First-principles data

monoclinic PtSeBr2 [P21/m] was studied in rev-vdW-DF2, where its mean electron mass equals 0.43 m_e. Within DFT-LDA, TiCu3Al2 [P4/mmm] is found to have a density of states within about 0.2 eV of the Fermi level of 0.536 states/eV per atom, a spin polarisation near the Fermi level of -6.93 % and a largest spin moment on one atom of 0.335 μB. hexagonal NaAcSbH [P-6m2] was studied in GGA-PBEsol, where its hole mass (harmonic mean over directions) equals 0.688 m_e, its shear modulus (Hill average) equals 29.29 GPa, its Young's modulus (Hill average) equals 73.78 GPa, its elastic constant C11 equals 95.43 GPa and its elastic constant C12 equals 51.23 GPa. Within SevenNet-0 (machine-learned potential), orthorhombic Mg4SSe3 [Pmmm] is found to have an energy of formation of -1.26 eV/atom. Within MS0, MgHfIrGa [F-43m] is found to have a volume of 16.3 Å³/atom. InSn [P4/mmm] was studied in GGA-PBEsol, where its energy of formation equals 0.00 eV/atom. Experimentally, Cu2SnTe3 (phase not stated) has a formation enthalpy of -118.7 kJ/mol (298 K, EMF). orthorhombic Cu2SnTe3 [Imm2] was studied in r²SCAN+SOC (remark: doubtful: it includes the strain energy of another functional's geometry), where its energy of formation equals -0.17 eV/atom. monoclinic Ca2Ge3 [C2/m] was studied in r²SCAN+rVV10, where its volume equals 24.1 Å³/atom. Within HSE, tetragonal Hg2ZnSeTe2 [I-4m2] is found to have an energy of formation of -0.40 eV/atom. Within r²SCAN, rhombohedral Hf2CSn [R3m] is found to have an energy of formation of -0.84 eV/atom. In experiments on HfSiO4 (I41/amd), the volume is 10.73 Å³/atom (diffraction). Within PET-MAD-S 1.6 (machine-learned potential), HfSiO4 [P-421m] is found to have a volume of 10.0 Å³/atom. Within GGA-PBEsol, rhombohedral MgZn3O4 [R-3m] (at 2 GPa) is found to have a volume of 9.5 Å³/atom.